Calculated properties

Task: estimate the HSE06@PBE result for CdMg3S3Te (space group P3m1).
Answer: theoretical smallest direct gap 1.743 eV

Task: estimate the PBE+D3(BJ) result for klockmannite copper monoselenide (space group P63/mmc, No. 194) (started as P63/mmc).
Answer: lattice constant a 3.984 Å, lattice constant c 17.23 Å, density 5.994 g/cm³, mean distance to the nearest neighbour 2.360 Å and shortest distance from Cu to another atom 2.300 Å
Experiment gives CuSe (P63/mmc) a = 3.94, c = 17.26 Å (hexagonal) and a density of 6.03 g/cm³ (α, klockmannite, directly measured density).

Q: What does HSE06@PBE give for HZO (space group P-4m2, No. 115) (+4.5% shear strain between [001] and [110])?
A: The theoretical smallest direct gap is 6.431 eV.

Q: What does MACE-MPA-0+D3(BJ) (machine-learned potential) give for CdSnGe2O7 (space group C2, No. 5)?
A: The shear modulus (Hill average) is 42.17 GPa, the Young's modulus (Hill average) is 113.7 GPa, the Poisson's ratio (Hill average) is 0.348, the longitudinal speed of sound in a polycrystal is 5.681 km/s, the transverse speed of sound in a polycrystal is 2.741 km/s and the elastic Debye temperature is 388.8 K.

Task: estimate the r²SCAN result for TaMo2N3 (space group P-3m1, No. 164) (at 9 GPa).
Answer: density of states within about 0.2 eV of the Fermi level 0.534 states/eV per atom

Q: What does PET-OMAD-S (machine-learned potential) give for Hf4CN3 (space group Cmmm, No. 65) (+1% biaxial strain in the (100) plane)?
A: The volume is 11.7 Å³/atom.

Task: estimate the MACE-MPA-0 (machine-learned potential) result for Sc2TiBiO6 (space group R3, No. 146) (remark: without LO-TO splitting).
Answer: highest zone-center phonon 563 cm-1

Q: What does Vashishta (force field) give for beta-cristobalite silicon dioxide (space group Fd-3m, No. 227)?
A: The lowest optical phonon at the zone centre (negative if imaginary) is -149.0 cm⁻¹.

Task: estimate the rev-vdW-DF2 result for WMo3S8 (space group Imm2, No. 44) (-3% uniaxial strain along [001]).
Answer: energy relative to the unstrained cell 11.55 meV/atom and uniaxial stress, positive in tension -6.890 GPa

Q: What does r²SCAN give for LaLuScAlO6 (space group R3, No. 146)?
A: The hole mass (harmonic mean over directions) is 1.438 m_e.

Q: What does HSE06@PBE give for ferroelectric LiTaO3 (space group R3c) (+1.2% biaxial strain in the (11-20) plane)?
A: The theoretical band gap is 5.53 eV.
In experiments on unstrained LiTaO3 (R3c), the band gap is 4.7 eV.

Q: What does HSE06 give for Bi5AsSe3Te3 (space group P3m1) (+3% biaxial strain in the (0001) plane, other dimensions held) (remark: doubtful: the k-points may have missed a band edge, or a crossing of bands)?
A: The theoretical smallest direct gap is 0.328 eV.

Task: estimate the PBEsol result for a nanosheet of Hf2ZrTi2S10 (+1% uniaxial strain in its plane, at right angles to a shortest lattice vector, other dimensions held).
Answer: theoretical band gap 0.55 eV

Task: estimate the PBE result for CaFe2P2 (space group I4/mmm).
Answer: volume 14.6 Å³/atom
Measurements on it find a volume of 14.84 Å³/atom (diffraction).

Q: What does PBEsol give for Ba3B2N4 (space group P212121) (+0.8% biaxial strain in the (001) plane)?
A: The longest distance from B to its first shell of neighbours is 1.355 Å and the strain normal to the (001) plane is -0.813 %.

Q: What does Stillinger-Weber (force field) give for Zn2SSe (space group P3m1) (-4.5% biaxial strain in the (0001) plane, other dimensions held)?
A: The energy relative to the unstrained cell is 66.66 meV/atom and the mean in-plane stress, positive in tension is -14.24 GPa.

Q: What does MS2 give for a nanosheet of PbSnO2 (+0.5% uniaxial strain in its plane, at right angles to a shortest lattice vector)?
A: The electron affinity is 2.23 eV.

Q: What does PBEsol give for Ga3AlO6 (space group Cm, No. 8)?
A: The formation energy is -2.26 eV/atom.

Q: What does MS2 give for a nanosheet of HfSTe (+2% biaxial strain in its plane)?
A: The energy relative to the unstrained cell is 5.505 meV/atom and the mean in-plane stress, positive in tension is 1.357 N/m.

Task: estimate the optB88-vdW result for ZnCdTe2 (space group P3m1, No. 156) (-0.75% uniaxial strain along [11-20]).
Answer: theoretical smallest direct gap 0.511 eV

Q: What does PBEsol give for BaFe2P2I2 (space group Immm, No. 71) (spins alternating (110) planes)?
A: The volume is 26.9 Å³/atom.

Task: estimate the WC result for KScSiO4 (space group P63, No. 173).
Answer: electron effective mass 0.54 m_e

Task: estimate the PBE+D3(BJ) result for InSbSeTe2 (space group R3m, No. 160) (-3% biaxial strain in the (0001) plane).
Answer: strain normal to the (0001) plane 3.284 %

Q: What does PBEsol give for MgZnO2 (space group Cm) (remark: without LO-TO splitting)?
A: The highest zone-center phonon is 598 cm-1.